Q: What does r2SCAN+rVV10 give for monoclinic Si$_{3}$Ge$_{3}$N$_{8}$ (Cc, monoclinic)?
A: The volume is 11.3 Å³ per atom.

Task: estimate the SevenNet-l3i5 (machine-learned potential) result for tetragonal KNi$_{2}$Se$_{2}$ (I4/mmm, tetragonal) (at 1.5 GPa).
Answer: volume 19.4 Å³ per atom
Experiment gives KNi2Se2 (I4/mmm) at ambient pressure a volume of 20.49 Å³/atom (300 K, diffraction).

Q: What does revPBE+D3(BJ) give for monoclinic CsBaSb$_{4}$ (Pm, monoclinic) (+1% biaxial strain in the (100) plane)?
A: The volume is 38.5 Å³ per atom.

Q: What does DFT-PBE give for tetragonal Ba$_{3}$Zr$_{2}$S$_{4}$Te$_{3}$ (I4mm, tetragonal) (at 2 GPa)?
A: The volume is 30.8 Å³ per atom.

Q: What does DFT-PBEsol give for tetragonal CuCoAl$_{2}$ (I4/mmm, tetragonal)?
A: The volume is 12.1 Å³ per atom.

Q: What does DFT (r2SCAN) give for monoclinic Rb$_{6}$ClBr$_{5}$ (C2/m, monoclinic) (-0.5% biaxial strain in the (100) plane)?
A: The volume is 34.2 Å³ per atom.

Task: estimate the MACE-MPA-0 (machine-learned potential) result for monoclinic SnSi$_{3}$CGe$_{3}$ (Cm, monoclinic) (-2.25% biaxial strain in the (001) plane).
Answer: volume 19.3 Å³ per atom

Q: What does MACE-MPA-0+D3(BJ) (machine-learned potential) give for wurtzite AlN (P63mc) (+0.75% uniaxial strain along [11-20])?
A: The volume is 10.5 Å³ per atom.
In the lab, unstrained AlN (P63mc) shows a volume of 10.43 Å³/atom (diffraction).

Q: What does PET-MAD-S 1.6 (machine-learned potential) give for tetragonal Li$_{2}$La$_{2}$Ti$_{3}$Se$_{10}$ (I4/mmm, tetragonal) (at 4 GPa)?
A: The volume is 21.3 Å³ per atom.

Q: What does MACE-MPA-0 (machine-learned potential) give for orthorhombic WVO$_{4}$ (Cmmm, orthorhombic) (-1.2% uniaxial strain along [100]) (remark: doubtful: it relaxed to a cell whose proportions differ from the given one's by over 8%)?
A: The volume is 11.5 Å³ per atom.

Q: What does AM05 give for CaZnPI (R3m)?
A: The volume is 27.7 Å³ per atom.

Q: What does WC give for cubic MgLiF$_{3}$ (Pm$\bar{3}$m, cubic)?
A: The volume is 11.8 Å³ per atom.

Task: estimate the DFT-PBEsol result for orthorhombic TiZr$_{2}$NbSi$_{4}$ (Pmmm, orthorhombic) (+1.2% biaxial strain in the (001) plane).
Answer: volume 16.3 Å³ per atom

Task: estimate the DFT-PBEsol result for trigonal PtCo$_{9}$Al$_{2}$ (P$\bar{3}$m1, trigonal) (at 2.5 GPa).
Answer: volume 11.1 Å³ per atom

Q: What does SevenNet-0 (machine-learned potential) give for monoclinic Sn$_{3}$S$_{2}$Se (C2/m, monoclinic) (Immm order)?
A: The volume is 26.0 Å³ per atom.

Q: What does DFT-PBEsol give for α-PbO2-type SnO$_{2}$ (Pbcn, orthorhombic) (-1% biaxial strain in the (010) plane)?
A: The volume is 11.8 Å³ per atom.
When unstrained SnO2 (P42/mnm) is measured, the volume is 11.91 Å³/atom (diffraction).